Calculated properties

When HgBe3S2Se2 (space group Cmm2) is calculated with HISS, the hole mass (harmonic mean over directions) is 0.448 m_e, the shear modulus (Hill average) is 41.99 GPa, the Young's modulus (Hill average) is 107.8 GPa, the highest zone-centre vibration of the computed cell is 560.5 cm⁻¹, the Poisson's ratio (Hill average) is 0.283 and the longitudinal speed of sound in a polycrystal is 5.198 km/s. When the lanthanum titanium magnesium carbide LaTi2MgC (space group P4/mmm) is calculated with PET-OMat-S (machine-learned potential), the elastic constant C44 is 20.40 GPa, the Poisson's ratio (Hill average) is 0.298, the longitudinal speed of sound in a polycrystal is 5.348 km/s, the transverse speed of sound in a polycrystal is 2.870 km/s and the elastic Debye temperature is 353.0 K. When Cd2Zn4Se3Te3 (space group P3m1) is calculated with r2SCAN+rVV10, the formation energy is -0.61 eV per atom. When the gold zinc aluminum telluride AuZn2AlTe4 (space group I-42m) is calculated with PBEsol, the volume is 28.7 Å³ per atom. Measurements on Cu2HgSnS4 (I-42m) find a band gap of 0.9 eV (powder, diffuse reflectance). We ran HISS on Cu2HgSnS4 (space group I-4) and found that its calculated band gap is 1.06 eV. When Zr3Pd4Sb4 (space group I-42m) is calculated with HSE06 (remark: doubtful), the hole mass (harmonic mean over directions) is 0.386 m_e. When the copper germanide Cu5Ge (space group C2/m) is calculated with PBEsol, the formation energy is -0.02 eV per atom. When SiGe4C (space group P3m1) is calculated with LDA (remark: without LO-TO splitting), the highest zone-center phonon is 652 cm⁻¹. When the barium manganese cobalt phosphide BaMnCoP2 (space group I-4m2) is calculated with PBEsol, the density of states within about 0.2 eV of the Fermi level is 0.537 states/eV per atom, the shear modulus (Hill average) is 61.16 GPa, the Young's modulus (Hill average) is 151.7 GPa, the elastic constant C11 is 202.3 GPa, the elastic constant C12 is 65.54 GPa and the elastic constant C13 is 62.18 GPa. When ZrSiC2 (space group P6_3mc) ((0001) biaxial strain, ε = -0.75%) is calculated with HSE06, the volume is 13.1 Å³ per atom. We ran HSE06 on the scandium gallium nitride ScGa2N3 (space group Immm) and found that its calculated band gap is 2.96 eV. We ran PBEsol on intermetallic NiAu2In4 (space group R-3m) and found that its volume is 21.0 Å³ per atom. When the platinum copper boride Pt2CuB (space group P-3m1) is calculated with r²SCAN, the bulk modulus is 194 GPa. We ran HISS on the magnesium hafnium arsenide MgHf3As4 (space group Pm-3m) (remark: without LO-TO splitting) and found that its highest zone-center phonon is 258 cm⁻¹. When the tantalum palladium nickel germanide TaPdNi2Ge2 (space group P4mm) is calculated with r²SCAN, the density of states within about 0.2 eV of the Fermi level is 0.507 states/eV per atom, the spin polarisation near the Fermi level is -14.65 % and the largest spin moment on one atom is 0.324 μB. We ran HSE06 on MnGa2S3O (space group P1) and found that its density is 3.640 g/cm³, its mean distance to the nearest neighbour is 2.069 Å, its lattice constant a is 5.241 Å, its lattice constant b is 5.457 Å, its lattice constant c is 6.087 Å and its mean distance from S to its 3 nearest neighbours is 2.342 Å. We ran PBEsol on Cs2S2O5 (space group P1) and found that its shear modulus (Hill average) is 5.26 GPa, its Young's modulus (Hill average) is 14.06 GPa, its highest zone-centre vibration of the computed cell is 1092 cm⁻¹, its Poisson's ratio (Hill average) is 0.336, its longitudinal speed of sound in a polycrystal is 2.548 km/s and its transverse speed of sound in a polycrystal is 1.266 km/s. We ran r²SCAN on intermetallic La2PtAu (space group R3m) and found that its volume is 28.8 Å³ per atom. We ran MACE-MPA-0 (machine-learned potential) on intermetallic Nb2GaAl3 (space group R-3m) (external pressure of 6 GPa) and found that its volume is 15.5 Å³ per atom. When Fr2LuAgI3Br3 (space group Fmm2) is calculated with PET-MAD-S 1.6 (machine-learned potential), the volume is 39.5 Å³ per atom. We ran HSE06 on YCu2GeSi (space group I4mm) and found that its elastic constant C33 is 185.6 GPa, its elastic constant C44 is 86.77 GPa, its Poisson's ratio (Hill average) is 0.251, its longitudinal speed of sound in a polycrystal is 5.521 km/s, its transverse speed of sound in a polycrystal is 3.182 km/s and its elastic Debye temperature is 414.9 K. When BaCdS2O8 (space group R-3) is calculated with PBEsol, the elastic constant C33 is 64.84 GPa, the elastic constant C44 is 33.85 GPa, the Poisson's ratio (Hill average) is 0.289, the longitudinal speed of sound in a polycrystal is 4.481 km/s, the transverse speed of sound in a polycrystal is 2.441 km/s and the elastic Debye temperature is 341.4 K. When the scandium hafnium nitride ScHf2N3 (space group Immm) is calculated with PBEsol, the phonon-limited resistivity at 300 K is 10.3 μΩ cm. In the lab, CdS (F-43m) shows a band gap of 2.4 eV (zincblende, 300 K, direct). When zinc-blende CdS (space group F-43m) is calculated with HSE06, the calculated band gap is 2.13 eV.